HSE06@PBE predicts that rhombohedral gallium monosulfide (R3m) (lattice fixed to that of GaSe) has a calculated bandgap of 1.55 eV. As measured, GaS (3-layer polytype, R3m) has a band gap of 2.53 eV (nanostructure, optical).
PBEsol gives AlGa2P2As (I-4m2) (remark: without LO-TO splitting) an ω_max(Γ) of 430 1/cm.
PBEsol gives rhombohedral Cu2O6SnTi (R3) a magnetic moment of 0.20 μB/atom.
PBEsol gives monoclinic NbVW2 (C2/m) (remark: doubtful) a density of electronic states g(E) within roughly 0.4 eV on either side of the Fermi level of 0.754 states/eV per atom.
PBEsol predicts that Ti3VC2N2 (R3m) has a calculated bandgap of 0.00 eV.
PET-OMat-S (machine-learned potential) predicts that C15 Mo2Zr (Fd-3m) has a bulk modulus of 183 GPa. When it is measured, the bulk modulus is 200.4 GPa (C15, sample with 5% Mo second phase, 0.7% porosity, ultrasonic velocities).
PBE gives trigonal GaN3Sc2 (P3m1) a C33 of 136.9 GPa, a C44 of 64.82 GPa, a Poisson's ratio (Voigt–Reuss–Hill average) of 0.337, a longitudinal wave velocity of the polycrystalline aggregate of 7.054 km/s, a polycrystalline transverse sound velocity of 3.495 km/s and a Debye temperature Θ_D from the average sound velocity of 489.9 K.
PBEsol gives trigonal Al4As4BiIn2P (P3m1) (P = 3 GPa) a density of electronic states g(E) within roughly 0.4 eV on either side of the Fermi level of 0.152 states/eV per atom.